## stannous oxide (SnO), 2D slab, +3% biaxial strain in its plane
PBE results
total energy per atom referenced to zero strain: 12.86 meV/atom
average in-plane stress (tensile positive): 1.853 N/m

## corundum-type titanium sesquioxide (space group R-3c), +2% biaxial strain in the (10-10) plane
MACE-MPA-0 (machine-learned potential) results
mean atomic volume: 10.7 A^3/atom
measured: unstrained Ti2O3 (R-3c): volume 10.44 Å³/atom (diffraction)